DFT results

- AuVS2 [R-3m], at 10 GPa: PBEsol atomic volume 15 Å3/atom [lab value: AuVS2 (P63/mmc) at ambient pressure: volume = 16.49 Å³/atom (diffraction)]
- Hf2GaC [R3m, rhombohedral]: r2SCAN elastic tensor component C13 67.60 GPa, elastic tensor component C33 277.3 GPa, elastic tensor component C44 91.16 GPa, Poisson's ratio (Hill) 0.210, longitudinal sound velocity v_l (polycrystalline) 5.053 km/s, isotropic aggregate V_S 3.061 km/s
- Pb2Hg3Te5 [I-4m2]: PET-OMat-S+D3(BJ) (machine-learned potential) atomic volume 40 Å3/atom
- Ga3Al4As6Sb [Imm2, orthorhombic]: PET-MAD-S 1.6 (machine-learned potential) atomic volume 24 Å3/atom
- C9H5N [P-1, triclinic], biaxially strained by -0.75% in the (001) plane: LC-ωPBE computed lowest direct bandgap 9.134 eV
- W2Mo2S2Te5Se [Cm, monoclinic], biaxially strained by +3% in the (001) plane: r2SCAN0 computed E_gap 1.6 eV
- NiAu2 [Cmmm], Amm2 order: EAM (force field) (remark: doubtful: it relaxed to a cell whose proportions differ from the given one's by over 8%) energy relative to the I4/mmm ordering 5.112 meV/atom
- Ba2Co3Sb2O2 [I4/mmm, tetragonal]: PBEsol+DMFT largest local d moment surviving at long times in the paramagnet 1.971 μ_B, largest instantaneous d-shell magnetic moment 2.179 μ_B